| formula | symmetry | system | functional | remark | result | measured |
|---|---|---|---|---|---|---|
| Ge2SbGaTe5 | P3m1 | neutral Ge vacancy (V_{Ge}) (site 2 of 2), supercell size: 36 atoms | rev-vdW-DF2 | - | DOS within ~0.4 eV of EF 0.383 states/eV per atom | - |
| MoSi4C5 | P3m1 | - | AM05 | - | DOS within ~0.4 eV of EF 0.235 states/eV per atom | - |
| NbTaO5 | Pmm2 | neutral antisite Nb on the Ta sublattice (Nb_{Ta}) (5-fold site), 28-atom supercell, elemental reference states | RPBE | - | E_f 0.61 eV | - |
| B-type scandium(III) oxide | - | - | HSE06 hybrid DFT | - | calculated widest DOS gap near the Fermi level EF 5.199 eV; calculated highest occupied to lowest unoccupied eigenvalue gap 5.199 eV | Sc2O3 (bixbyite, Ia-3): band gap = 6.3 eV |
| Zn4Sn2SiGeO12 | R3 | - | DFT (PBE) | - | elastic modulus C33 274.9 GPa; elastic modulus C44 79.25 GPa; frequency of the highest optical mode at Γ in the computed cell 702.4 cm⁻¹; Hill-averaged Poisson ratio 0.298; longitudinal sound velocity vl (polycrystalline) 6.974 km s⁻¹; polycrystalline transverse sound velocity 3.742 km s⁻¹ | - |
| (11-20)-oriented ordered Ga0.5Al0.5N surface | R3m | film thickness 9.5 Å | DFT (PBE) | - | γ_surf 1.95 J m-2 | - |
| Pb3S2Se | P-3m1 | (10-10) surface, 14.6 Å film | DFT (PBEsol) | - | ionization energy 4.75 eV | - |
| ScInGa2O6 | P-3m1 | - | DFT (PBEsol) | without LO-TO splitting | ω_max(Γ) 668 cm⁻¹ | - |
| (1 1 0)-oriented ordered PbSe0.5Te0.5 surface | Pmc21 | film thickness 12.7 Å | DFT (PBE) | - | E_vac − E_CBM 3.81 eV | - |
| ordered AlSb0.5As0.5 | P-4m2 | - | DFT (PBEsol) | - | a-axis length 4.189 angstrom; c 5.926 angstrom | - |
| CdCl2 | R-3m | sheet, 1 layer | r2SCAN meta-GGA | - | ionization energy 8.38 eV | - |
| (10-10)-oriented w-aluminium nitride surface | - | film thickness 8.1 Å | MEAM (force field) | - | γ_surf 1.61 J m-2 | - |
| (1 1 0)-oriented sphalerite-type cadmium(II) telluride surface | - | film thickness 6.9 Å | vdW-DF | - | E_vac − E_CBM 3.50 eV | CdTe (F-43m): electron affinity = 4.28 eV |
| (1 1 0)-oriented 3C-gallium monophosphide surface | - | film thickness 3.9 Å | PBE0@PBE | - | calculated direct gap Eg,dir 3.525 eV | bulk GaP (F-43m): smallest direct gap = 2.78 eV (298 K, at zone centre) |
| indium(II) sulfide (InS) | P63/mmc | two-dimensional crystal, 1-layer | DFT (PBEsol) | - | ionization energy 6.36 eV | - |
| hexagonal tungsten monocarbide | P-6m2 | Ta replacing W (Ta_{W}), 1 out of 18 | DFT (PBEsol) | - | DOS within ~0.4 eV of EF 0.192 states/eV per atom | - |
| ilmenite-type lithium metaniobate | R-3 | - | HSE06@PBE | - | calculated band gap Eg 5.88 eV | LiNbO3 (trigonal, R3c): band gap = 4.0 eV |
| (0 0 1)-oriented gamma′-AlCu3 surface | - | film thickness 9.1 Å | PET-MAD-S 1.6 (machine-learned potential) | - | γ_surf 1.67 J m-2 | - |
| AlNiMnSi | F-43m | - | DFT (PBE) | without LO-TO splitting | ω_max(Γ) 348 cm⁻¹ | - |
| HP3-silicon(IV) sulfide | - | neutral Si vacancy (V_{Si}), supercell size: 30 atoms | HSE06@PBE | - | calculated widest DOS gap near the Fermi level EF 3.358 eV; calculated highest occupied to lowest unoccupied eigenvalue gap 3.358 eV | - |
| C49 titanium disilicide | - | - | DFT (PBE) | - | DOS within ~0.2 eV of EF 0.270 states/eV per atom | - |
| Al3NO3 | R-3m | C replacing N (C_{N}), 1 out of 4 | PBE+D3(BJ) | - | cell spin magnetic moment 1 μB; maximum spin magnetic moment on a single atom 0.360 μB | - |
| SrBaOI2 | Ima2 | - | MACE-MPA-0 (machine-learned potential) | - | V/N 35.2 Å3/atom | - |
| zinc-blende Si0.5Ge0.5 | - | - | PBE0 | - | calculated widest DOS gap near the Fermi level EF 1.935 eV; calculated highest occupied to lowest unoccupied eigenvalue gap 1.935 eV | Si0.5Ge0.5 (alloy, amorphous): optical gap = 1.43 eV (film, hydrogenated a-Si,Ge:H, about 50 at.% Ge, magnetron sputtered, Tauc plot) |
| Ru3LaSi2 | P6/mmm | - | DFT (PBEsol) | - | DOS within ~0.4 eV of EF 0.886 states/eV per atom | - |
| CdSiCTe | P3m1 | B replacing Si (B_{Si}), 1 out of 9 | DFT (PBEsol) | - | substitution energy E_sub 0.17 eV | - |
| Ta2CS | - | (11-20)-oriented film, approximately 8 Å thick, indexed in the ordered unit cell, with B on the outermost C sites | DFT (PBE) | - | DOS within ~0.2 eV of EF 0.577 states/eV per atom | - |
| GaTlSeTe | Fmmm | - | DFT (PBEsol) | - | calculated band gap Eg 0.23 eV | - |
| Cd2Hg2TeSSe2 | Pm | - | PET-OMAD-S (machine-learned potential) | - | mixing enthalpy with respect to R3m CdHgSSe and R3m CdHgTeSe 8.354 meV atom⁻¹ | - |
| In3Sc4GdO12 | P3m1 | - | DFT (PBE) | doubtful: the cell and its end members may not have kept one structure | mixing enthalpy with respect to P-3m1 GdScO3 and P-3m1 ScInO3 11.05 meV atom⁻¹ | - |
| AlFe2V | Fm-3m | Zn replacing Fe (Zn_{Fe}), 1 out of 16 | r2SCAN meta-GGA | - | DOS within ~0.4 eV of EF 0.185 states/eV per atom | - |
| Hg2CdTe3 | - | (010)-oriented film, t_film ≈ 14 Å, surface ∥ parent {110}_cubic, outermost Te → Se | HSE06 hybrid DFT | - | E_vac − E_CBM 4.60 eV | - |